Calculated properties

Mo2ReS5Se (Cm, monoclinic), 2D sheet, layer count 1 by PBE+D3(BJ) → ΔEf -0.65 eV/atom
SnGe2SiO8 (Pmmm, orthorhombic) by PBEsol (remark: doubtful: it includes the strain energy of another functional's geometry) → ΔEf -1.90 eV/atom
InGa2PAs2 (I-4m2, tetragonal) by PET-OMat-S (machine-learned potential) → ΔEf -0.29 eV/atom
B2 NiAl (Pm-3m, cubic) by RPBE (remark: doubtful: it includes the strain energy of another functional's geometry) → ΔEf -0.62 eV/atom [lab value: formation enthalpy -0.64 eV/atom (thermochemical measurement)]
NbMoS4 (Pmn21, orthorhombic) by PBE → ΔEf -0.71 eV/atom
Ga6Te2Se3S, 2D sheet by rSCAN (remark: doubtful: it includes the strain energy of another functional's geometry) → ΔEf -0.60 eV/atom
KNa5Au2O2 (I4/mmm, tetragonal) by PBEsol → ΔEf -0.75 eV/atom
Ga8Se7S (Cm, monoclinic) by PBE+D3(BJ) → ΔEf -0.58 eV/atom
PdTaNbS6 (Cm, monoclinic), 2D sheet, layer count 1 by PBEsol (remark: doubtful: it includes the strain energy of another functional's geometry) → ΔEf -0.92 eV/atom
Cs2PdBiAs (Amm2, orthorhombic) by PBE → ΔEf -0.46 eV/atom
NbW3O8 (C222, orthorhombic) by LDA → ΔEf -2.40 eV/atom
BiSbTe3 (R3m, rhombohedral), 2D sheet, layer count 1 by MACE-MPA-0+D3(BJ) (machine-learned potential) → ΔEf -0.10 eV/atom
Pb2TiSnO6 (Fm-3m, cubic) by LDA → ΔEf -2.28 eV/atom
Ga4TeSe3 (Cm) by PBE+D3(BJ) → ΔEf -0.48 eV/atom
SrTe2 (Pa-3, cubic) by PBE → ΔEf -1.05 eV/atom
CaIn2 (P63/mmc, hexagonal) by r2SCAN (remark: doubtful: it includes the strain energy of another functional's geometry) → ΔEf -0.59 eV/atom
InAlO3 (R32, rhombohedral) by LDA → ΔEf -2.51 eV/atom
In2Ga4AsSb5 (Pm) by PBEsol → ΔEf -0.09 eV/atom
Ga3Al2InSb6 (Cm, monoclinic) by rev-vdW-DF2 (remark: doubtful: it includes the strain energy of another functional's geometry) → ΔEf 0.04 eV/atom
RuCo6 (C2/m, monoclinic) by PET-OMat-S (machine-learned potential) → ΔEf 0.10 eV/atom
Co2Ni2GeSi3 (Pm, monoclinic) by PET-OMat-S (machine-learned potential) → ΔEf -0.43 eV/atom
SrH2 (Fm-3m, cubic) by MS2 → ΔEf -0.65 eV/atom [lab value: SrH2 (Pnma): formation enthalpy -176 kJ/mol (298 K, calorimetry)]
InGaS3 (R32, rhombohedral) by PET-MAD-S 1.6 (machine-learned potential) → ΔEf -0.69 eV/atom
InGaPSb (R3m, rhombohedral) by PBEsol → ΔEf -0.05 eV/atom
Co3NiSi4 (P21, monoclinic) by MACE-MPA-0 (machine-learned potential) → ΔEf -0.58 eV/atom
θ-Al2O3 (C2/m) by LDA → ΔEf -3.38 eV/atom [lab value: Al2O3 (α, R-3c): formation enthalpy -1675 kJ/mol, or -3.472 eV/atom (298 K)]
B1 NbC by PBE → ΔEf -0.61 eV/atom [lab value: formation enthalpy -33.2 kcal/mol (298 K)]
Ga2TeSe (Cm, monoclinic), 2D sheet, layer count 1 by r2SCAN+D3(BJ) → ΔEf -0.47 eV/atom
Na2LiRh3O6 (C2/m, monoclinic) by PBE → ΔEf -1.17 eV/atom
InGa2AlO6 (R3, rhombohedral) by PBE → ΔEf -2.02 eV/atom
GeSi5 (C2/m, monoclinic) by PBE → ΔEf 0.01 eV/atom
TaNb3N4 (C2, monoclinic) by PBE → ΔEf -1.11 eV/atom